Task: estimate the MACE-MPA-0 (machine-learned potential) result for MnP-type FeAs in Pnma (+1.6% biaxial strain in the (001) plane).
Answer: atomic volume 13.5 Å³/atom
As measured, unstrained FeAs (Pnma) has a volume of 13.81 Å³/atom (diffraction).

Q: What does SevenNet-l3i5 (machine-learned potential) give for AuMnSi (gold manganese silicide) in F$\bar{4}$3m?
A: The formation energy is 0.14 eV per atom.